Compound & Symmetry & Method & Remark & Highest Γ-point phonon frequency [1/cm] & measured \\
\hline
Li2GeO3 & Cmc21 & DFT (r2SCAN) & without LO-TO splitting & 810 & - \\
Ca3Mo2O7 & No. 9 & r²SCAN+U & without LO-TO splitting & 741 & - \\
CaTi(BO3)2 & R-3 & DFT (r2SCAN) & without LO-TO splitting & 1227 & - \\
α-titanium silicocarbide & - & DFT (r2SCAN) & without LO-TO splitting & 682 & highest zone-centre phonon 673 cm⁻¹ (Raman) \\
Ba3Sr3Sb2N2 & P63/mmc & r²SCAN+rVV10 & has imaginary modes; without LO-TO splitting & 420 & - \\
KSn2(AsO4)3 & No. 167 & DFT (r2SCAN) & has imaginary modes; without LO-TO splitting & 1011 & - \\
Sb2Te2O7 & No. 12 & r²SCAN+rVV10 & has imaginary modes; without LO-TO splitting & 744 & - \\
SrZn3(CO3)4 & No. 155 & DFT (r2SCAN) & has imaginary modes; without LO-TO splitting & 1505 & - \\
AuIrS2 & No. 166 & DFT (r2SCAN) & without LO-TO splitting & 458 & - \\
ScB4 & No. 127 & DFT (r2SCAN) & without LO-TO splitting & 1371 & - \\
Ca3SF3 & No. 148 & DFT (r2SCAN) & without LO-TO splitting & 323 & - \\
SrCo2Ge2 & I4/mmm & DFT (r2SCAN) & without LO-TO splitting & 271 & - \\